Relaxed structures from a DFT study of B on S's site in ZnS (F-43m)

They can include metastable forms and reference structures, such as a clean host or a free molecule. Learned potentials proposed many of the starting structures, and made any amorphous part.

A periodic cell (BS26Zn27, charge -3), relaxed in r2SCAN:
54
Lattice="-8.0852 0 8.0852 0 8.0852 8.0852 -8.0852 8.0852 0" pbc="T T T"
Zn -5.383 2.707 2.701
Zn -8.099 5.434 2.713
Zn -10.738 8.071 2.708
S -4.039 4.059 4.045
S -6.725 6.743 4.035
S -9.45 9.436 4.063
Zn -8.095 8.07 5.348
Zn -5.436 5.411 5.385
Zn -13.46 8.07 5.431
Zn -10.778 10.77 5.387
Zn -8.085 2.699 5.457
S -6.697 4.04 6.738
S -9.42 6.717 6.745
S -4.03 6.741 6.724
S -12.102 9.436 6.715
S -6.739 9.429 6.731
S -9.433 12.143 6.735
Zn -10.713 2.699 8.081
Zn -8.081 5.326 8.084
Zn -13.454 5.436 8.065
Zn -10.817 8.069 8.07
Zn -5.381 8.083 8.077
Zn -8.089 10.792 8.078
Zn -10.778 13.497 8.125
Zn -15.933 8.308 8.317
Zn -13.654 10.578 8.271
S -12.128 6.739 9.44
S -6.733 6.727 9.434
S -9.436 9.428 9.427
S -4.033 9.428 9.438
B -14.83 9.5 9.424
S -12.116 12.131 9.405
S -6.734 12.133 9.431
S -9.43 14.821 9.427
S -9.433 4.043 9.467
Zn -13.717 8.315 10.53
Zn -15.981 10.581 10.593
Zn -10.781 5.411 10.734
Zn -8.091 8.083 10.786
Zn -10.837 10.787 10.789
Zn -13.469 13.417 10.782
S -9.443 6.742 12.137
S -12.15 9.4 12.101
S -6.729 9.426 12.135
S -14.85 12.131 12.131
S -9.425 12.103 12.132
S -12.129 14.804 12.124
Zn -13.466 10.787 13.412
Zn -10.781 8.171 13.471
Zn -16.128 13.495 13.474
Zn -10.777 13.464 13.477
S -9.408 9.395 14.846
S -12.123 12.101 14.826
S -14.83 14.821 14.822

A periodic cell (BS26Zn27, charge -1), relaxed in r2SCAN with forces of up to 0.10 eV/Å left:
54
Lattice="-8.0852 0 8.0852 0 8.0852 8.0852 -8.0852 8.0852 0" pbc="T T T"
Zn -5.62 8.152 2.638
Zn -10.688 8.112 2.662
S -9.302 9.501 3.926
S -4.029 4.006 4.045
S -6.754 6.671 4.089
Zn -8.086 8.108 5.346
Zn -10.777 5.405 5.388
Zn -5.376 5.371 5.399
Zn -0.01 5.369 5.377
Zn -13.468 8.109 5.43
Zn -10.778 10.732 5.386
S -6.814 4.091 6.711
S -4.035 6.716 6.742
S -9.479 6.811 6.727
S -6.728 9.433 6.729
S -9.442 12.09 6.734
S -12.253 9.501 6.848
Zn -10.703 2.677 8.065
Zn -13.45 5.393 8.086
Zn -8.143 5.457 8.064
Zn -10.869 8.113 8.111
Zn -5.377 8.092 8.078
Zn -15.925 8.153 8.142
Zn -8.085 10.767 8.091
Zn -10.788 13.456 8.101
Zn -5.833 2.776 8.342
S -9.375 4.031 9.437
S -6.734 6.752 9.434
B -14.823 9.241 9.438
S -9.456 9.433 9.441
S -4.014 9.434 9.421
S -12.179 12.112 9.432
S -6.735 12.115 9.43
S -9.406 14.809 9.387
S -12.149 6.728 9.475
Zn -15.736 10.851 10.53
Zn -10.771 5.372 10.76
Zn -8.096 8.093 10.785
Zn -10.848 10.761 10.801
Zn -5.387 10.769 10.771
Zn -13.413 13.543 10.8
Zn -8.104 13.478 10.776
S -9.435 6.716 12.123
S -12.151 9.367 12.125
S -6.74 9.432 12.133
S -9.463 12.117 12.117
S -12.073 14.897 12.135
S -14.739 12.176 12.152
Zn -10.777 8.097 13.475
Zn -13.42 10.767 13.466
Zn -8.134 10.764 13.484
S -9.4 9.362 14.829
S -12.087 12.117 14.835
S -14.799 14.757 14.774

A periodic cell (BS26Zn27, charge -1, atomic moments summing to 1.3 μB), relaxed in r2SCAN:
54
Lattice="-8.0852 0 8.0852 0 8.0852 8.0852 -8.0852 8.0852 0" pbc="T T T"
Zn -5.389 2.709 2.694
Zn -8.071 5.467 2.694
Zn -10.756 8.075 2.685
S -9.414 9.418 4.045
S -4.031 4.037 4.051
S -6.696 6.76 4.052
Zn -8.095 2.721 5.391
Zn -10.773 5.397 5.396
Zn -5.396 5.394 5.396
Zn -8.069 8.07 5.392
Zn -2.685 8.073 5.4
Zn -10.772 10.775 5.399
S -6.723 4.024 6.75
S -6.727 9.437 6.747
S -9.425 12.125 6.748
S -9.423 6.73 6.758
S -4.033 6.722 6.753
S -12.13 9.419 6.751
Zn -7.962 0.303 8.149
Zn -10.761 2.717 8.084
Zn -8.082 5.363 8.094
Zn -13.468 5.467 8.107
Zn -10.791 8.072 8.109
Zn -5.382 8.087 8.091
Zn -8.07 10.793 8.101
Zn -10.767 13.482 8.12
Zn -13.626 10.622 8.173
S -6.731 6.726 9.439
S -9.427 9.437 9.443
S -4.034 9.437 9.437
S -12.153 12.088 9.412
S -6.729 12.153 9.441
S -9.396 14.87 9.396
S -9.395 4.005 9.465
S -12.135 6.775 9.49
B -14.794 9.362 9.458
Zn -13.573 8.353 10.74
Zn -16.027 10.625 10.688
Zn -10.772 5.393 10.765
Zn -8.08 8.087 10.786
Zn -10.79 10.798 10.793
Zn -13.466 13.448 10.781
S -9.42 6.722 12.133
S -6.733 9.436 12.132
S -14.823 12.105 12.125
S -9.418 12.158 12.111
S -12.124 14.815 12.12
S -12.081 9.445 12.181
Zn -13.451 10.803 13.483
Zn -16.144 13.483 13.489
Zn -13.476 16.157 13.485
S -9.458 9.45 14.791
S -14.842 14.856 14.842
S -12.129 12.159 14.851

A periodic cell (BS26Zn27, charge +1), relaxed in r2SCAN:
54
Lattice="-8.0852 0 8.0852 0 8.0852 8.0852 -8.0852 8.0852 0" pbc="T T T"
Zn -5.406 5.419 0.015
Zn -10.716 8.051 2.733
Zn -3.193 5.86 2.904
Zn -7.7 10.516 3.288
S -4.043 4.049 3.97
S -6.819 6.837 4
S -9.432 9.337 4.231
Zn -5.418 5.483 5.252
Zn -2.798 8.067 5.279
Zn -2.685 2.742 5.383
Zn -0.072 5.422 5.435
Zn -10.746 5.347 5.462
Zn -8.102 7.981 5.585
Zn -5.256 10.783 5.593
S -6.712 4.034 6.545
S -4.08 6.718 6.707
S -12.122 9.398 6.692
S -6.718 9.404 6.824
S -9.464 12.13 6.766
S -9.439 6.608 6.946
Zn -5.146 2.948 7.776
Zn -7.96 0.116 8.039
Zn -7.855 5.332 8.05
Zn -2.695 5.448 8.089
Zn -5.343 8.077 8.139
Zn -8.089 10.79 8.1
Zn -10.816 8.099 8.157
S -8.592 3.134 9.315
S -12.437 7.021 9.446
S -9.454 9.447 9.447
B -15.578 9.708 9.354
S -12.156 12.123 9.433
S -6.754 12.144 9.434
S -9.406 14.864 9.384
S -6.699 6.677 9.486
S -3.952 9.406 9.465
Zn -8.103 8.086 10.734
Zn -14.067 8.633 10.675
Zn -5.39 10.775 10.696
Zn -10.824 10.76 10.813
Zn -8.123 13.51 10.763
Zn -13.452 13.454 10.861
S -9.465 6.697 12.042
S -6.705 9.397 12.05
S -12.259 9.451 12.094
S -9.453 12.129 12.103
S -12.062 14.777 12.174
S -14.698 12.188 12.378
Zn -8.117 10.709 13.349
Zn -5.404 8.048 13.42
S -9.44 9.301 14.615
S -14.826 14.825 14.796
S -11.982 12.114 15.026
Zn -10.6 10.579 16.126

A periodic cell (BS26Zn27, charge +3), relaxed in r2SCAN:
54
Lattice="-8.0852 0 8.0852 0 8.0852 8.0852 -8.0852 8.0852 0" pbc="T T T"
Zn -2.705 2.689 0.022
Zn -0.034 2.491 2.468
Zn -2.679 0.085 2.647
Zn -2.722 5.331 2.665
Zn -5.141 7.755 2.984
S -4.089 4.02 4.014
S -6.815 6.691 4.017
S -9.382 9.444 3.982
Zn -2.715 2.673 5.279
Zn -5.453 5.341 5.344
Zn -0.073 5.338 5.346
Zn -10.751 5.398 5.397
Zn -2.662 7.983 5.444
Zn -8.108 8.088 5.379
Zn -5.275 10.686 5.569
S -6.854 4.024 6.672
S -9.429 6.746 6.736
S -12.117 9.383 6.674
S -6.772 9.413 6.725
S -9.443 12.045 6.705
S -4.112 6.661 6.75
Zn -5.269 2.841 7.685
Zn -0.21 7.78 7.738
Zn -2.443 5.604 7.802
Zn -8.135 5.386 8.088
Zn -10.777 8.074 8.077
Zn -5.425 8.1 8.075
Zn -8.083 10.749 8.107
Zn -5.389 13.416 8.082
S -9.433 4.008 9.425
S -12.149 6.719 9.4
S -6.785 6.756 9.392
S -9.494 9.44 9.42
S -4.051 9.406 9.386
S -6.74 12.094 9.406
S -9.408 14.815 9.423
S -12.76 11.669 9.774
Zn -5.394 10.748 10.736
B -14.314 11.224 10.687
Zn -8.09 13.384 10.737
Zn -5.348 5.754 10.8
Zn -8.134 8.093 10.753
Zn -10.785 10.641 10.882
S -9.448 6.679 12.092
S -6.76 9.412 12.073
S -9.503 12.11 12.076
S -11.996 14.907 12.13
S -12.111 9.326 12.245
S -14.49 12.263 12.234
Zn -5.407 8.096 13.381
Zn -8.136 10.74 13.368
S -14.777 14.736 14.735
S -9.431 9.428 14.82
S -12.06 12.132 14.841

A periodic cell (BS26Zn27, charge -2, atomic moments summing to 0.6 μB), relaxed in r2SCAN:
54
Lattice="-8.0852 0 8.0852 0 8.0852 8.0852 -8.0852 8.0852 0" pbc="T T T"
Zn -5.696 8.211 2.598
Zn -5.375 2.692 2.695
Zn -10.685 8.097 2.687
S -4.025 4.028 4.047
S -9.365 9.477 4.008
S -6.758 6.691 4.081
Zn -10.772 5.385 5.393
Zn -5.381 5.391 5.388
Zn -13.443 8.09 5.419
Zn -8.105 8.087 5.37
Zn -10.775 10.726 5.388
Zn -8.085 13.471 5.391
S -6.769 4.08 6.7
S -4.028 6.728 6.74
S -6.731 9.427 6.738
S -9.44 12.111 6.738
S -9.462 6.763 6.755
S -12.179 9.48 6.775
Zn -10.67 2.679 8.089
Zn -13.434 5.406 8.089
Zn -8.114 5.393 8.079
Zn -10.867 8.097 8.098
Zn -5.372 8.089 8.085
Zn -8.088 10.777 8.089
Zn -10.782 13.468 8.121
Zn -15.868 8.196 8.186
Zn -5.771 2.652 8.266
S -6.732 6.738 9.435
B -14.82 9.37 9.428
S -9.451 9.427 9.436
S -4.006 9.429 9.432
S -12.17 12.11 9.404
S -6.729 12.117 9.433
S -9.403 14.817 9.397
S -9.373 4.025 9.473
S -12.146 6.735 9.474
Zn -15.779 10.726 10.611
Zn -10.769 5.384 10.738
Zn -8.092 8.088 10.785
Zn -10.867 10.762 10.783
Zn -13.434 13.483 10.791
Zn -8.108 13.487 10.78
S -9.436 6.727 12.129
S -12.163 9.371 12.119
S -6.73 9.426 12.134
S -9.458 12.098 12.108
S -12.083 14.846 12.121
S -14.772 12.163 12.17
Zn -10.775 8.128 13.473
Zn -13.425 10.772 13.465
Zn -8.119 10.77 13.495
S -9.386 9.366 14.835
S -12.081 12.099 14.85
S -14.788 14.769 14.785

A periodic cell (BS26Zn27, atomic moments summing to 0.6 μB), relaxed in r2SCAN with forces of up to 0.14 eV/Å left:
54
Lattice="-8.0852 0 8.0852 0 8.0852 8.0852 -8.0852 8.0852 0" pbc="T T T"
Zn -8.117 5.456 2.676
Zn -10.709 8.048 2.73
Zn -3.184 5.875 2.933
Zn -7.724 10.459 3.21
S -4.036 4.054 3.983
S -6.785 6.842 3.994
S -9.454 9.343 4.235
Zn -5.416 5.47 5.287
Zn -2.714 2.735 5.432
Zn -0.044 5.415 5.44
Zn -10.736 5.355 5.457
Zn -8.095 7.971 5.557
Zn -5.27 10.792 5.565
S -6.673 4.02 6.547
S -4.056 6.736 6.702
S -12.145 9.417 6.728
S -6.719 9.407 6.815
S -9.456 12.142 6.773
S -9.41 6.599 6.933
Zn -7.913 0.204 8.042
Zn -5.568 2.556 8.052
Zn -7.897 5.207 8.093
Zn -13.481 5.421 8.106
Zn -2.725 5.423 8.11
Zn -10.81 8.091 8.113
Zn -5.359 8.056 8.13
Zn -8.093 10.786 8.102
B -15.327 9.896 9.22
S -8.615 3.215 9.305
S -12.416 7.021 9.447
S -9.457 9.44 9.44
S -12.202 12.076 9.367
S -6.751 12.147 9.435
S -9.394 14.887 9.365
S -6.71 6.667 9.47
S -3.969 9.4 9.463
Zn -14.05 8.689 10.649
Zn -8.087 8.082 10.728
Zn -5.388 10.776 10.714
Zn -10.849 10.804 10.772
Zn -13.431 13.417 10.819
S -9.451 6.718 12.073
S -6.701 9.395 12.061
S -12.239 9.468 12.089
S -9.454 12.144 12.078
S -12.068 14.768 12.157
S -14.719 12.166 12.338
Zn -10.866 8.101 13.378
Zn -8.09 10.767 13.356
Zn -13.45 16.144 13.439
S -9.42 9.345 14.626
S -14.813 14.838 14.809
S -11.986 12.108 15.014
Zn -10.589 10.593 16.164

A periodic cell (BS26Zn27, atomic moments summing to 1.8 μB), relaxed in r2SCAN with forces of up to 0.11 eV/Å left:
54
Lattice="-8.0852 0 8.0852 0 8.0852 8.0852 -8.0852 8.0852 0" pbc="T T T"
Zn -8.085 5.396 2.699
Zn -10.778 8.086 2.696
S -4.043 4.042 4.04
S -6.733 6.753 4.026
S -9.422 9.435 4.033
Zn -8.084 2.697 5.399
Zn -2.693 2.709 5.389
Zn -10.778 5.393 5.39
Zn -5.389 5.401 5.388
Zn -13.472 8.085 5.389
Zn -8.085 8.086 5.387
S -9.427 6.731 6.74
S -4.039 6.741 6.736
S -12.134 9.434 6.744
S -6.737 9.431 6.735
S -9.428 12.128 6.739
S -6.725 4.025 6.751
Zn -10.768 2.696 8.082
Zn -13.469 5.395 8.081
Zn -8.081 5.384 8.086
Zn -2.694 5.4 8.083
Zn -10.778 8.086 8.081
Zn -5.39 8.094 8.086
Zn -8.081 10.781 8.086
Zn -16.086 8.168 8.166
Zn -13.549 10.702 8.164
S -9.417 4.026 9.44
S -6.735 6.737 9.432
S -12.139 6.752 9.431
B -14.82 9.45 9.43
S -9.432 9.43 9.431
S -4.037 9.431 9.434
S -12.136 12.112 9.428
S -6.736 12.128 9.431
S -9.415 14.835 9.432
Zn -13.553 8.171 10.695
Zn -16.089 10.702 10.699
Zn -10.78 5.4 10.78
Zn -5.39 5.387 10.778
Zn -8.081 8.094 10.778
Zn -10.784 10.782 10.783
Zn -5.391 10.781 10.776
S -9.431 6.741 12.128
S -12.144 9.426 12.108
S -6.734 9.431 12.131
S -14.827 12.111 12.114
S -9.43 12.122 12.13
S -12.127 14.817 12.125
Zn -8.083 5.4 13.473
Zn -10.779 8.098 13.473
Zn -13.471 10.783 13.467
S -9.411 9.422 14.841
S -12.122 12.121 14.822
S -14.82 14.835 14.838

A periodic cell (BS26Zn27, charge +2, atomic moments summing to 0.6 μB), relaxed in r2SCAN:
54
Lattice="-8.0852 0 8.0852 0 8.0852 8.0852 -8.0852 8.0852 0" pbc="T T T"
Zn -2.675 2.709 0.043
Zn -8.034 5.36 2.705
S -4.083 4.062 3.988
S -6.766 6.832 3.975
S -9.412 9.41 3.96
Zn -2.731 2.669 5.234
Zn -5.436 5.45 5.266
Zn -8.11 13.298 5.282
Zn -10.756 5.4 5.407
Zn -8.116 8.084 5.393
Zn -2.58 7.966 5.483
Zn -5.226 10.704 5.617
S -6.829 4.106 6.626
S -12.131 9.379 6.629
S -9.432 11.992 6.689
S -4.073 6.653 6.763
S -9.47 6.772 6.76
S -6.741 9.384 6.759
Zn -5.263 2.882 7.623
Zn -2.421 5.551 7.793
Zn -0.171 7.75 7.755
Zn -8.135 5.411 8.081
Zn -10.836 8.091 8.12
Zn -5.409 8.061 8.11
Zn -8.048 10.734 8.123
Zn -13.44 5.441 8.167
S -6.752 6.698 9.432
S -9.459 9.427 9.429
S -4.043 9.41 9.399
S -6.733 12.124 9.417
S -9.411 14.786 9.421
S -9.464 4.092 9.454
S -12.297 6.944 9.508
S -12.71 11.537 9.728
Zn -8.162 2.522 10.519
B -14.164 10.656 10.59
Zn -10.902 5.502 10.737
Zn -2.724 8.1 10.744
Zn -5.395 10.77 10.737
Zn -5.415 5.475 10.812
Zn -8.107 8.072 10.753
Zn -13.649 8.516 10.919
Zn -10.761 10.635 10.898
S -9.395 6.655 12.115
S -6.754 9.415 12.075
S -14.602 11.914 12.123
S -9.469 12.136 12.084
S -12.083 14.797 12.092
S -11.982 9.352 12.369
Zn -5.419 8.055 13.367
Zn -8.11 10.765 13.381
S -14.788 14.676 14.694
S -9.354 9.442 14.875
S -12.064 12.188 14.915

A periodic cell (BS26Zn27, charge +3), relaxed in r2SCAN:
54
Lattice="-8.0852 0 8.0852 0 8.0852 8.0852 -8.0852 8.0852 0" pbc="T T T"
Zn -7.882 8.065 0.227
Zn -2.886 5.651 2.97
Zn -5.066 7.881 3.024
Zn -8.245 10.925 3.066
S -3.963 3.988 4.024
S -6.735 6.763 4.023
S -9.425 9.337 4.085
Zn -7.993 2.846 5.189
Zn -5.29 5.447 5.316
Zn -10.785 5.437 5.363
Zn -2.608 8.033 5.436
Zn -10.72 10.735 5.429
Zn -8.052 8.064 5.474
Zn -5.389 10.764 5.455
Zn -8.04 13.464 5.492
S -6.635 4.078 6.603
S -3.983 6.734 6.749
S -12.088 9.367 6.745
S -9.426 6.686 6.765
S -6.717 9.415 6.771
S -9.406 12.096 6.757
Zn -5.059 2.968 7.776
Zn -7.938 5.421 7.946
Zn -5.397 8.048 8.089
Zn -10.682 8.105 8.111
Zn -8.051 10.783 8.111
Zn -3.066 10.861 8.066
Zn -10.727 13.464 8.1
Zn -5.473 13.51 8.127
B -8.554 1.864 8.158
S -8.991 3.42 9.066
S -6.747 6.68 9.428
S -12.106 6.758 9.428
S -9.408 14.822 9.426
S -9.393 9.432 9.454
S -4.071 9.393 9.456
S -12.121 12.12 9.46
S -6.718 12.12 9.462
Zn -8.037 8.098 10.746
Zn -8.075 13.483 10.739
Zn -5.382 5.412 10.782
Zn -10.723 10.79 10.761
Zn -5.399 10.768 10.782
Zn -10.775 16.137 10.759
S -6.726 9.417 12.13
S -9.447 12.205 12.08
S -12.14 14.836 12.118
S -9.333 6.73 12.159
S -12.031 9.477 12.208
S -14.771 12.132 12.173
Zn -5.395 8.083 13.471
S -9.57 9.797 14.701
S -12.226 12.271 14.8
S -14.833 14.889 14.881

A periodic cell (BS63Zn64, charge -1, atomic moments summing to 1.2 μB), relaxed in r2SCAN:
128
Lattice="-10.7802 0 10.7802 0 10.7802 10.7802 -10.7802 10.7802 0" pbc="T T T"
Zn -5.379 2.694 2.688
Zn -8.088 5.406 2.689
Zn -10.779 8.158 2.667
Zn -13.424 10.773 2.663
S -4.035 4.043 4.037
S -6.733 6.742 4.04
S -9.43 9.435 4.075
S -12.121 12.119 4.054
Zn -5.388 5.393 5.383
Zn -8.084 8.092 5.39
Zn -10.793 10.764 5.404
Zn -13.465 13.472 5.382
S -6.735 4.044 6.732
S -9.437 6.738 6.738
S -4.043 6.74 6.738
S -6.729 9.432 6.747
S -14.822 12.124 6.738
S -9.429 12.128 6.747
S -12.129 14.824 6.746
S -12.142 9.422 6.763
Zn -13.475 5.392 8.087
Zn -8.086 5.39 8.087
Zn -2.697 5.395 8.094
Zn -16.169 8.088 8.092
Zn -10.785 8.075 8.098
Zn -5.388 8.086 8.096
Zn -13.491 10.775 8.103
Zn -8.082 10.784 8.088
Zn -16.179 13.472 8.094
Zn -10.776 13.476 8.089
S -9.452 4.055 9.404
S -6.735 6.732 9.441
S -9.431 9.431 9.438
S -4.037 9.434 9.435
S -17.524 12.122 9.424
S -12.131 12.129 9.44
S -6.73 12.13 9.438
S -14.827 14.824 9.44
S -9.429 14.829 9.44
S -12.128 17.523 9.438
S -12.129 6.726 9.451
S -14.84 9.435 9.457
Zn -10.562 0.275 10.751
Zn -8.322 2.498 10.772
Zn -13.432 2.708 10.797
Zn -10.794 5.35 10.804
Zn -16.163 5.406 10.788
Zn -13.482 8.083 10.785
Zn -8.088 8.078 10.785
Zn -18.863 8.158 10.812
Zn -16.223 10.774 10.815
Zn -10.783 10.78 10.781
Zn -5.377 10.787 10.785
Zn -13.486 13.474 10.789
Zn -8.082 13.48 10.782
Zn -16.205 16.136 10.81
Zn -10.774 16.187 10.79
Zn -13.435 18.91 10.806
S -14.82 6.741 12.149
S -9.432 6.724 12.128
S -12.129 9.433 12.132
S -6.734 9.432 12.124
B -20.206 12.1 12.133
S -14.837 12.131 12.133
S -9.431 12.125 12.129
S -4.027 12.13 12.125
S -17.59 14.746 12.072
S -12.13 14.825 12.128
S -6.735 14.826 12.13
S -14.822 17.522 12.109
S -9.431 17.537 12.13
S -12.054 20.294 12.062
S -12.052 3.965 12.184
S -17.587 9.513 12.199
Zn -13.439 5.354 13.446
Zn -16.208 8.129 13.451
Zn -10.776 8.079 13.47
Zn -13.487 10.787 13.471
Zn -8.081 10.779 13.475
Zn -19.084 11.047 13.511
Zn -21.333 13.28 13.484
Zn -16.215 13.487 13.46
Zn -10.782 13.479 13.473
Zn -18.848 16.13 13.45
Zn -13.481 16.185 13.471
Zn -16.162 18.863 13.471
S -12.129 6.732 14.815
S -14.824 9.434 14.822
S -9.433 9.431 14.819
S -12.133 12.13 14.819
S -6.733 12.129 14.817
S -14.834 14.829 14.805
S -9.434 14.828 14.817
S -17.515 17.506 14.806
S -12.124 17.544 14.795
S -14.804 20.214 14.801
S -17.497 12.144 14.863
S -20.19 14.834 14.851
Zn -10.791 16.196 16.148
Zn -10.778 5.389 16.167
Zn -13.475 8.085 16.161
Zn -16.168 10.787 16.172
Zn -10.782 10.785 16.169
Zn -18.841 13.493 16.189
Zn -13.494 13.486 16.155
Zn -8.088 13.476 16.168
Zn -16.17 16.171 16.168
Zn -18.859 18.856 16.158
Zn -13.475 18.867 16.165
Zn -16.154 21.555 16.153
S -12.133 9.433 17.51
S -14.822 12.134 17.518
S -9.434 12.128 17.511
S -17.503 14.839 17.548
S -12.141 14.841 17.487
S -20.206 17.518 17.519
S -14.823 17.518 17.518
S -17.502 20.202 17.495
Zn -10.802 13.497 18.844
Zn -10.777 8.095 18.869
Zn -13.476 10.787 18.865
Zn -16.151 13.486 18.88
Zn -18.851 16.196 18.888
Zn -18.849 21.546 18.854
S -12.146 12.148 20.175
S -14.81 14.831 20.232
S -17.518 17.545 20.243
S -20.212 20.22 20.189

A periodic cell (BS63Zn64, charge +1), relaxed in r2SCAN with forces of up to 0.11 eV/Å left:
128
Lattice="-10.7802 0 10.7802 0 10.7802 10.7802 -10.7802 10.7802 0" pbc="T T T"
Zn -13.395 10.754 2.72
Zn -3.066 5.747 3.008
Zn -10.33 13.163 3.252
S -6.759 6.768 4.027
S -9.474 9.505 4.011
S -4.035 4.02 4.055
S -12.11 12.053 4.211
Zn -8.111 8.152 5.339
Zn -5.463 10.798 5.346
Zn -5.413 5.417 5.374
Zn -13.451 8.05 5.436
Zn -16.135 10.758 5.378
Zn -10.777 10.679 5.542
Zn -13.44 13.483 5.45
Zn -10.788 16.187 5.491
Zn -7.967 13.475 5.564
S -6.704 4.022 6.693
S -4.047 6.735 6.723
S -9.441 6.765 6.701
S -6.753 9.433 6.737
S -14.796 12.099 6.748
S -9.412 12.11 6.81
S -12.13 14.83 6.798
S -12.132 9.344 6.862
Zn -8.03 5.442 7.96
Zn -2.755 10.719 7.965
Zn -16.119 13.476 8.049
Zn -13.436 5.34 8.125
Zn -2.704 5.42 8.119
Zn -16.155 8.069 8.124
Zn -5.399 8.088 8.075
Zn -13.474 10.76 8.141
Zn -8.061 10.759 8.147
Zn -10.765 13.475 8.133
Zn -8.073 16.202 8.13
Zn -10.763 7.998 8.185
Zn -5.306 13.463 8.183
S -9.367 4.008 9.239
S -6.731 6.712 9.421
S -4.042 9.416 9.412
S -17.471 12.075 9.376
S -14.827 14.819 9.446
S -12.118 17.526 9.444
S -14.822 9.409 9.494
S -9.415 9.391 9.485
S -12.125 12.121 9.463
S -6.702 12.114 9.48
S -9.418 14.831 9.459
S -12.079 6.601 9.57
Zn -7.797 2.926 10.454
Zn -10.627 0.13 10.722
Zn -10.552 5.271 10.745
Zn -18.864 8.136 10.819
Zn -13.435 8.068 10.81
Zn -8.043 8.052 10.804
Zn -2.662 8.123 10.782
Zn -16.186 10.753 10.841
Zn -10.768 10.777 10.793
Zn -5.337 10.768 10.805
Zn -13.471 13.48 10.798
Zn -8.081 13.469 10.79
Zn -5.392 16.134 10.792
Zn -16.145 16.191 10.794
Zn -10.771 16.183 10.796
S -11.294 3.144 11.981
B -20.941 12.417 12.044
S -14.926 6.834 12.143
S -12.118 9.425 12.145
S -6.696 9.404 12.141
S -14.827 12.126 12.137
S -9.422 12.117 12.139
S -17.529 14.799 12.138
S -12.12 14.823 12.134
S -6.733 14.812 12.143
S -14.798 17.527 12.123
S -9.428 17.535 12.137
S -12.07 20.264 12.081
S -9.405 6.668 12.165
S -17.734 9.651 12.184
S -3.96 12.113 12.152
Zn -16.348 8.257 13.449
Zn -19.353 11.22 13.385
Zn -5.37 13.457 13.441
Zn -10.763 8.079 13.454
Zn -13.48 10.783 13.481
Zn -8.061 10.762 13.458
Zn -16.178 13.438 13.514
Zn -10.776 13.473 13.474
Zn -18.831 16.155 13.544
Zn -13.472 16.168 13.475
Zn -8.093 16.18 13.47
Zn -16.122 18.862 13.503
Zn -10.798 18.893 13.462
S -12.101 6.728 14.829
S -14.862 9.448 14.805
S -9.401 9.394 14.8
S -12.124 12.12 14.816
S -6.691 12.1 14.798
S -17.614 12.15 14.803
S -14.831 14.821 14.815
S -9.418 14.815 14.814
S -17.46 17.498 14.849
S -12.126 17.522 14.812
S -14.762 20.192 14.845
S -20.093 14.887 15.041
Zn -10.769 10.75 16.122
Zn -8.052 13.459 16.119
Zn -10.773 16.174 16.137
Zn -13.508 8.105 16.152
Zn -13.483 13.469 16.154
Zn -16.126 16.158 16.222
Zn -18.831 18.853 16.166
S -9.39 12.087 17.446
S -12.121 9.397 17.457
S -14.867 12.131 17.474
S -12.123 14.825 17.482
S -20.188 17.544 17.548
S -17.469 20.183 17.511
S -17.427 14.846 17.648
S -14.783 17.489 17.585
Zn -10.798 13.4 18.738
Zn -8.084 10.732 18.811
Zn -10.788 8.101 18.869
S -12.119 12.002 20.004
S -20.199 20.214 20.188
S -14.704 14.78 20.341
S -17.505 17.535 20.272
Zn -13.314 13.267 21.489
